{"compound": "pyrite-type CdS2", "system": "(001) face, 9.4 Å thick", "method": "PBEsol", "surface energy [J/m²]": 0.33}
{"compound": "Mg4SSe3", "space_group": "P-6m2", "system": "(11-20) face, 6.7 Å thick", "method": "HSE06@PBE", "ionization potential [eV]": 6.11}
{"compound": "Hg2SSe", "space_group": "P3m1", "method": "PBE", "lattice constant a [Å]": 4.335, "lattice constant c [Å]": 7.102}
{"compound": "Ti3Hf2CN4", "space_group": "R-3m", "method": "LDA (VWN)", "density of states within about 0.4 eV of the Fermi level [states/eV per atom]": 0.370}
{"compound": "SnSiGe2", "space_group": "P3m1", "method": "LDA", "formation energy [eV per atom]": 0.09}
{"compound": "VTiSi4", "space_group": "P21/m", "system": "(010) face, 3.6 Å thick", "method": "PBE", "surface energy [J/m²]": 1.58}
{"compound": "Ta8BC3", "space_group": "P422", "method": "MACE-MPA-0 (machine-learned potential)", "shear modulus (Hill average) [GPa]": 107.1, "Young's modulus (Hill average) [GPa]": 283.4, "highest zone-centre vibration of the computed cell [cm⁻¹]": 483.9, "energy of mixing from Ta2B and Ta2C in the I4/mcm structure [meV/atom]": 21.53, "Poisson's ratio (Hill average)": 0.323, "longitudinal speed of sound in a polycrystal [km/s]": 5.114}
{"compound": "PdK2As2", "space_group": "Cmcm", "system": "(100) face, 13.2 Å thick", "method": "PBE", "mean distance to the nearest neighbour [Å]": 2.802, "distance between the film's outermost nuclei [Å]": 11.79, "shortest distance between two atoms [Å]": 2.455}
{"compound": "hexagonal MnSb", "system": "(11-20) face, 6.1 Å thick", "method": "SevenNet-0 (machine-learned potential)", "surface energy [J/m²]": 0.94}
{"compound": "PtRh", "space_group": "P4/mmm", "system": "(110) face, 7.7 Å thick", "method": "PBE", "work function [eV]": 5.40}
{"compound": "Zn2CdMgO4", "space_group": "Cm", "method": "PBEsol", "shortest distance between two atoms [Å]": 1.958}
{"compound": "CoMnF4", "system": "thin film exposing the (100) face, ~10 Å thick ({110} of the parent tetragonal lattice)", "method": "HSE03", "remark": "not the ground state", "ionization potential [eV]": 6.02}
{"compound": "Ni2CoO3", "space_group": "P-3m1", "system": "(10-10) face, 5.0 Å thick", "method": "PBEsol", "work function [eV]": 5.76}
{"compound": "3R-WS2", "space_group": "R3m", "system": "2D sheet, 2-layer", "method": "PBE", "remark": "doubtful", "electron affinity [eV]": 3.84}
{"compound": "Mo4W", "space_group": "I4/m", "system": "(110) face, 4.9 Å thick", "method": "LDA", "density of states within about 0.2 eV of the Fermi level [states/eV per atom]": 1.049}
{"compound": "PbSr", "space_group": "Cmcm", "method": "PW91", "density of states within about 0.2 eV of the Fermi level [states/eV per atom]": 0.438, "mean Fermi velocity [10⁵ m/s]": 4.937}
{"compound": "In2AlNP2", "space_group": "Pm", "method": "r2SCAN", "density [g/cm³]": 4.648, "mean distance to the nearest neighbour [Å]": 2.234, "lattice constant a [Å]": 6.684, "lattice constant b [Å]": 3.812, "lattice constant c [Å]": 9.327, "β of the conventional cell [°]": 91.14}
{"compound": "Zn3Ba3P2TeO14", "space_group": "P321", "system": "Bi_P defect, 1 out of 4", "method": "PET-OMAD-S (machine-learned potential)", "substitution energy [eV]": 7.66}
{"compound": "InAl3P4", "space_group": "P-43m", "system": "Li_i^{0} defect, 32-atom supercell, referenced to the pure elements", "method": "MACE-MPA-0 (machine-learned potential)", "formation energy [eV]": -0.04}
{"compound": "In2Sc3YN6", "space_group": "Pmmm", "method": "MACE-MPA-0 (machine-learned potential)", "shear modulus (Hill average) [GPa]": 117.2, "Young's modulus (Hill average) [GPa]": 288.4, "highest zone-centre vibration of the computed cell [cm⁻¹]": 583.2, "energy of mixing from Sc2InN3 and Y2InN3 in the Pmmm structure [meV/atom]": 35.85, "Poisson's ratio (Hill average)": 0.230, "longitudinal speed of sound in a polycrystal [km/s]": 7.511}
{"compound": "Al2AsSb", "space_group": "Cm", "system": "(010) face, 7.9 Å thick", "method": "LDA", "remark": "doubtful: it includes the strain energy of another functional's geometry", "surface energy [J/m²]": 0.76}
{"compound": "HfSTe", "space_group": "P3m1", "system": "2D sheet, 4-layer", "method": "rev-vdW-DF2", "density of states within about 0.2 eV of the Fermi level [states/eV per atom]": 0.134}
{"compound": "WGe2", "space_group": "I4/mmm", "system": "Ta_W defect, 20% Ta doping", "method": "PBEsol", "density of states within about 0.4 eV of the Fermi level [states/eV per atom]": 0.328}
{"compound": "La", "system": "thin film exposing the (0001) face, approximately 9 Å thick, with Ca on the outermost La sites", "method": "LDA (VWN)", "remark": "doubtful: the average over energy may be far from the value at the Fermi level itself, and can even change the other way", "density of states within about 0.2 eV of the Fermi level [states/eV per atom]": 2.454}
{"compound": "MoTaN2", "space_group": "P3m1", "method": "r2SCAN", "density of states within about 0.2 eV of the Fermi level [states/eV per atom]": 0.596, "mean Fermi velocity [10⁵ m/s]": 3.047}
{"compound": "AlSc3N4", "space_group": "C2/m", "method": "PBEsol", "computed gap between filled and empty levels [eV]": 0.187, "computed widest gap near the Fermi level [eV]": 0.217}
{"compound": "TaPbSe2", "space_group": "P-6m2", "method": "SevenNet-0 (machine-learned potential)", "volume [Å³ per atom]": 24.9, "measured": "volume = 23.96 Å³/atom (diffraction)"}
{"compound": "RuIrGeSi", "space_group": "P4mm", "system": "(110) surface, 10.3 Å film", "method": "PBEsol", "surface energy [J/m²]": 1.40}
{"compound": "SnGeO2", "space_group": "P4/nmm", "system": "Sn_Ge^{0} defect, 32-atom supercell, referenced to the pure elements", "method": "r2SCAN", "remark": "doubtful: it includes the strain energy of another functional's geometry", "formation energy [eV]": -0.59}
{"compound": "rock salt BiY", "method": "PBEsol", "density of states within about 0.2 eV of the Fermi level [states/eV per atom]": 0.153, "mean Fermi velocity [10⁵ m/s]": 7.388}
{"compound": "Ta10Ge3Si3", "space_group": "Fmm2", "system": "V_Ge^{0} defect (next to 1 Si and 8 Ta), 32 atoms/cell", "method": "PBE", "density of states within about 0.4 eV of the Fermi level [states/eV per atom]": 0.371}
{"compound": "InGaAs2", "space_group": "P3m1", "system": "Ge substituting for As (next to 1 Ga and 3 In), 1 in 18", "method": "HSE06", "remark": "doubtful", "net spin moment of the cell [μB]": 2.991}